DFT results

OFR2 predicts that ScZrIn (I4mm) has a mean atomic volume of 22 Å^3/atom.

DFT (PBEsol) predicts that Pb₂Sn₂HgS₅ (Cm) ((010) plane strained biaxially by +1.5%) has a mean atomic volume of 25 Å^3/atom.

SevenNet-l3i5 (machine-learned potential) predicts that SrAgGa₂Sn (Imm2) has a mean atomic volume of 24 Å^3/atom.

HSE06 hybrid DFT gives Ti₂Ni₂InSb (I4̄2d) a mean atomic volume of 17 Å^3/atom.

MACE-MPA-0 (machine-learned potential) predicts that ordered Mg₀.₅Zn₀.₅Zr (P4mm) has a mean atomic volume of 21 Å^3/atom.

HISS predicts that PtPdPb4 (P4/mmm) has a mean atomic volume of 25 Å^3/atom.

r2SCAN meta-GGA gives N₂H₈AtCl (F4̄3m) (external pressure of 3 GPa) a mean atomic volume of 11 Å^3/atom.

PET-MAD-S 1.6 (machine-learned potential) gives SrAl₂S₄ (I422) a mean atomic volume of 24 Å^3/atom.

r2SCAN meta-GGA predicts that TiIr (Cmmm) ((001) plane strained biaxially by +1.5%) has a mean atomic volume of 15 Å^3/atom. In the lab, unstrained TiIr (P4/mmm) shows a volume of 14.74 Å³/atom (diffraction).

r2SCAN meta-GGA predicts that Cs3Tl2InO6 (C2/m) has a mean atomic volume of 18 Å^3/atom.

TM gives ordered Ga₀.₈Al₀.₂N (I4̄m2) (external pressure of 2 GPa) a mean atomic volume of 11 Å^3/atom.

r2SCAN meta-GGA predicts that Cu2ZnSnS3Se (P1) (+1% uniaxial strain along [010]) has a mean atomic volume of 21 Å^3/atom.

HSE06 hybrid DFT predicts that Ca₃LaFe₄C₄ (I4mm) has a mean atomic volume of 16 Å^3/atom.

r2SCAN meta-GGA gives Ge₅S₂Se₂Te (R3m) a mean atomic volume of 24 Å^3/atom.

DFT (PBEsol) predicts that BaPtGaSn2 (I4mm) has a mean atomic volume of 25 Å^3/atom.

r2SCAN meta-GGA predicts that Ca₂P₂O₇ (C2/m) has a mean atomic volume of 13 Å^3/atom. Experiment gives Ca2P2O7 (P41) a volume of 12.27 Å³/atom (diffraction).

SCAN+rVV10 gives AgAlS2 (P3m1) (+1% biaxial strain in the (10-10) plane) a mean atomic volume of 18 Å^3/atom. Experiment gives unstrained AgAlS2 (P3m1) a volume of 18.14 Å³/atom (diffraction).

rVV10 predicts that ZrPt₃S₈ (P3̄m1) has a mean atomic volume of 20 Å^3/atom.

BLYP predicts that KTlPbI₄ (Cm) has a mean atomic volume of 52 Å^3/atom.

DFT (PBEsol) predicts that Y6AlGaN2 (Fm-3m) has a mean atomic volume of 21 Å^3/atom.

DFT (PBEsol) gives NbSi2 (P21/m) a mean atomic volume of 15 Å^3/atom. Experiment gives NbSi2 (P6222) a volume of 14.60 Å³/atom (diffraction).

r2SCAN meta-GGA gives full-Heusler HfNi₂Sn a mean atomic volume of 15 Å^3/atom. Experimentally, it has a volume of 15.19 Å³/atom (diffraction).

DFT (PBEsol) predicts that Ce₂O₂Te (P3̄m1) has a mean atomic volume of 20 Å^3/atom. Experimentally, Ce2O2Te (I4/mmm) has a volume of 21.38 Å³/atom (diffraction).

r2SCAN meta-GGA gives In4BSb5 (Imm2) a mean atomic volume of 31 Å^3/atom.